{"compound": "Cs3BS3", "space_group": "P21/c, No. 14", "method": "DFT-r2SCAN", "formation energy [eV per atom]": -1.24}
{"compound": "Th2O2S", "space_group": "P-3m1", "method": "DFT-r2SCAN", "theoretical band gap [eV]": 0.00}
{"compound": "Ag2CdSnSe2S2(110) surface", "space_group": "P21, No. 4", "method": "r²SCAN+rVV10", "surface energy [J/m²]": 0.44}
{"compound": "B33 TiNi", "space_group": "Cmcm", "method": "DFT-r2SCAN", "mean energy of a set of vacancies [eV]": 2.08}
{"compound": "InTi2OTe2", "space_group": "P4/mmm", "method": "DFT-r2SCAN", "bulk modulus [GPa]": 49}
{"compound": "PtCu2Be8Zn", "space_group": "R3m, No. 160", "method": "DFT-r2SCAN", "formation energy [eV per atom]": -0.28}
{"compound": "ZrMn6Ge6", "space_group": "P6/mmm, No. 191", "method": "DFT-r2SCAN", "volume [Å³ per atom]": 14.1, "experiment": "volume 14.27 Å³/atom (diffraction)"}
{"compound": "KAlTe2(110) surface", "space_group": "I-42d, No. 122", "method": "r²SCAN+rVV10", "surface energy [J/m²]": 0.38}